DFT results

Task: estimate the MS1 result for the (010) surface of ScVO4 [P2/c] (15.6 Å film).
Answer: calculated lowest direct bandgap 2.547 eV
When bulk ScVO4 (I41/amd) is measured, the optical gap is 3.49 eV (77 K, lowest band of the luminescence excitation spectrum).

Task: estimate the HSE06 hybrid DFT result for a (010) film of Ba3In2Bi4 intermetallic (about 7 Å thick (on the ordered crystal's own axes), with Al for the outermost In).
Answer: calculated lowest direct bandgap 0.628 eV

Q: What does GW (G0W0@r²SCAN) give for a sheet of SrI2 (strontium iodide) [R-3m, No. 166] (3 layers)?
A: The calculated lowest direct bandgap is 6.503 eV.

Q: What does HISS give for the (100) surface plane of NaAg2Cl3 (sodium silver chloride) [I4/mmm, No. 139] (9.7 Å film)?
A: The calculated lowest direct bandgap is 3.692 eV.

Q: What does HISS+SOC give for the (0001) surface plane of Ca3InN3 (calcium indium nitride) [P6_3/m, No. 176] (10.0 Å film)?
A: The calculated lowest direct bandgap is 2.295 eV.

Q: What does HSE06 hybrid DFT give for the (010) surface plane of Li5ReN4 (lithium rhenium nitride) [Pmmn, No. 59] (10.0 Å film)?
A: The calculated lowest direct bandgap is 3.398 eV.

Task: estimate the MS1 result for Mg2GeSi2O8 [C2/m, No. 12].
Answer: calculated lowest direct bandgap 4.018 eV

Q: What does HSE06 hybrid DFT give for ScGaO3 (scandium gallium oxide) [C2/c, No. 15]?
A: The calculated lowest direct bandgap is 5.415 eV.

Q: What does HSE06 hybrid DFT give for the (11-20) surface plane of RbBiF6 (rubidium bismuth fluoride) [R-3, No. 148] (7.8 Å film)?
A: The calculated lowest direct bandgap is 5.546 eV.

Q: What does HSE06 hybrid DFT give for a Ba4SbBr5(010) slab [C2/m, No. 12] (9.8 Å film)?
A: The calculated lowest direct bandgap is 1.914 eV.

Task: estimate the HISS result for In2Ga6Se7S [Cm, No. 8].
Answer: calculated lowest direct bandgap 2.120 eV

Task: estimate the rMS-RPBEl result for an InGa4As2Sb3(11-20) slab [R3m, No. 160] (8.5 Å film).
Answer: calculated lowest direct bandgap 1.080 eV

Task: estimate the DFT (PBEsol) result for InAl3As3Sb [R3m, No. 160].
Answer: calculated lowest direct bandgap 0.377 eV

Q: What does DFT-LDA give for an InGa4As4Sb(010) slab [Cm, No. 8] (8.2 Å film)?
A: The calculated lowest direct bandgap is 1.105 eV.

Task: estimate the HSE06 hybrid DFT result for HgZn4Te5 (mercury zinc telluride) [Imm2, No. 44].
Answer: calculated lowest direct bandgap 1.525 eV

Task: estimate the HISS+SOC result for the (11-20) surface plane of ULa2O6 (uranium lanthanum oxide) [P-3m1, No. 164] (7.8 Å film).
Answer: calculated lowest direct bandgap 3.729 eV